DFT results

rock salt LaSb was studied in PBE, where its atomic volume equals 35.1 Å³ per atom. In the lab, LaSb (Fm-3m) shows a volume of 34.17 Å³/atom (diffraction).
rhombohedral GdRbSe2 [R-3m] was studied in PBE, where its atomic volume equals 31.9 Å³ per atom. In experiments on it, the volume is 30.84 Å³/atom (153 K, diffraction).